Simulation summary

At the LDA level, aluminium antimonide (space group F-43m, No. 216) shows a Voigt–Reuss–Hill shear modulus of 32.23 GPa, an E_VRH of 81.24 GPa and an energy relative to the I-4m2 phase of -245.5 meV atom⁻¹. Experiment gives it a shear modulus of 31.9 GPa and a Young's modulus of 83 GPa (polycrystal, 298 K).

According to PET-OMAD-S+D3(BJ) (machine-learned potential), Bi2SbScSe6 (space group R3m, No. 160) has a Voigt–Reuss–Hill shear modulus of 24.09 GPa, an E_VRH of 61.51 GPa, an elastic stiffness c11 of 80.28 GPa, an elastic stiffness c12 of 26.97 GPa, an elastic stiffness c13 of 32.51 GPa and an elastic stiffness c33 of 69.26 GPa.

At the PBE level, GaIn2Sb3 (space group Cc, No. 9) shows a Voigt–Reuss–Hill shear modulus of 21.37 GPa, an E_VRH of 54.15 GPa, a ν_VRH of 0.267, a Vickers hardness (empirical model) of 3.227 GPa, an aggregate compressional wave velocity VP of 3.559 km/s and a transverse wave speed cT in a polycrystalline solid of 2.007 km/s.

According to CHGNet 0.3.0 (machine-learned potential), WZ aluminium arsenide has a Voigt–Reuss–Hill shear modulus of 11.92 GPa, an E_VRH of 33.50 GPa, an elastic stiffness c11 of 66.25 GPa, an elastic stiffness c12 of 49.14 GPa, an elastic stiffness c13 of 52.99 GPa and an elastic stiffness c33 of 100.9 GPa. As measured, AlAs (F-43m) has a shear modulus of 44 GPa and a Young's modulus of 116 GPa.

At the SevenNet-l3i5 (machine-learned potential) level, Co2FeTl (space group Fm-3m, No. 225) shows a Voigt–Reuss–Hill shear modulus of 24.47 GPa, an E_VRH of 68.50 GPa, an elastic stiffness c11 of 125.5 GPa, an elastic stiffness c12 of 108.3 GPa, an elastic stiffness c44 of 47.61 GPa and a ν_VRH of 0.400.

According to PBEsol, Cd2SeTe (space group P3m1, No. 156) has a Voigt–Reuss–Hill shear modulus of 14.06 GPa, an E_VRH of 38.28 GPa, an elastic stiffness c11 of 65.90 GPa, an elastic stiffness c12 of 38.25 GPa and an elastic stiffness c13 of 32.36 GPa.

According to PET-OMat-S (machine-learned potential), CuNb (space group P63/mmc, No. 194) has a Voigt–Reuss–Hill shear modulus of 30.01 GPa, an E_VRH of 84.25 GPa, an elastic stiffness c11 of 180.4 GPa, an elastic stiffness c12 of 156.9 GPa, an elastic stiffness c13 of 111.5 GPa and an elastic stiffness c33 of 196.1 GPa.

At the SevenNet-0 (machine-learned potential) level, caesium hydride (space group Pm-3m, No. 221) shows a Voigt–Reuss–Hill shear modulus of 6.25 GPa, an E_VRH of 17.03 GPa, an elastic stiffness c11 of 47.38 GPa, an elastic stiffness c12 of 7.35 GPa, an elastic stiffness c44 of 2.08 GPa and a ν_VRH of 0.363.

At the SevenNet-0 (machine-learned potential) level, zinc-blende carborundum shows a Voigt–Reuss–Hill shear modulus of 119.2 GPa, an E_VRH of 299.6 GPa, an elastic stiffness c11 of 303.0 GPa, an elastic stiffness c12 of 156.9 GPa, an elastic stiffness c44 of 165.4 GPa and a ν_VRH of 0.257. Measurements on it find a shear modulus of 192 GPa (zinc blende (3C, beta), quoted earlier experiment), a Young's modulus of 480 GPa (β (3C), single crystal, whiskers, along whisker axis), a C11 of 395 GPa (3C, single crystal), a C12 of 142 GPa (cubic), a C44 of 256 GPa (zinc blende (3C, beta), quoted earlier experiment) and a Poisson's ratio of 0.14 (3C (β)).

According to SevenNet-0 (machine-learned potential), nickel (space group Fm-3m, No. 225) has a Voigt–Reuss–Hill shear modulus of 83.36 GPa, an E_VRH of 222.6 GPa, an elastic stiffness c11 of 292.4 GPa, an elastic stiffness c12 of 191.7 GPa, an elastic stiffness c44 of 116.9 GPa and a ν_VRH of 0.335. Experimentally, it has a shear modulus of 76 GPa (typical value), a Young's modulus of 207 GPa (fcc, average), a C11 of 246.5 GPa (single crystal, 293 K, adiabatic), a C12 of 147.3 GPa (fcc), a C44 of 118.5 GPa (298 K) and a Poisson's ratio of 0.31 (fcc, 298 K).

At the r2SCAN level, tetragonal cuprous mercuric iodide shows a Voigt–Reuss–Hill shear modulus of 9.00 GPa, an E_VRH of 23.54 GPa, an elastic stiffness c11 of 30.07 GPa, an elastic stiffness c12 of 19.86 GPa and an elastic stiffness c13 of 15.53 GPa.

At the PET-MAD-S 1.6 (machine-learned potential) level, GaNaS2 (space group I-42d, No. 122) shows a Voigt–Reuss–Hill shear modulus of 10.55 GPa, an E_VRH of 28.85 GPa, a ν_VRH of 0.368, an aggregate compressional wave velocity VP of 4.197 km/s, a transverse wave speed cT in a polycrystalline solid of 1.920 km/s and an elastic Debye temperature θD of 227.3 K.

According to EAM (force field), CoCu5 (space group P4/mmm) has a Voigt–Reuss–Hill shear modulus of 51.85 GPa, an E_VRH of 137.7 GPa, an elastic stiffness c11 of 230.8 GPa, an elastic stiffness c12 of 61.41 GPa, an elastic stiffness c13 of 113.6 GPa and an elastic stiffness c33 of 161.0 GPa.

At the SevenNet-l3i5 (machine-learned potential) level, SSeTe4Zn6 (space group P3, No. 143) shows a Voigt–Reuss–Hill shear modulus of 18.82 GPa, an E_VRH of 49.98 GPa, an elastic stiffness c11 of 73.20 GPa, an elastic stiffness c12 of 39.43 GPa, an elastic stiffness c13 of 28.90 GPa and an elastic stiffness c33 of 96.11 GPa.

At the r2SCAN level, cubic cesium trichlorostannate (space group Pm-3m, No. 221) shows a Voigt–Reuss–Hill shear modulus of 11.03 GPa, an E_VRH of 29.00 GPa, an elastic stiffness c11 of 58.09 GPa, an elastic stiffness c12 of 10.19 GPa and an elastic stiffness c44 of 6.17 GPa.

At the PET-OMAD-S (machine-learned potential) level, GeNb2Si3Ti2 (space group Pmm2, No. 25) shows a Voigt–Reuss–Hill shear modulus of 59.30 GPa, an E_VRH of 154.7 GPa, a ν_VRH of 0.304, an aggregate compressional wave velocity VP of 5.987 km/s, a transverse wave speed cT in a polycrystalline solid of 3.175 km/s and an elastic Debye temperature θD of 424.0 K.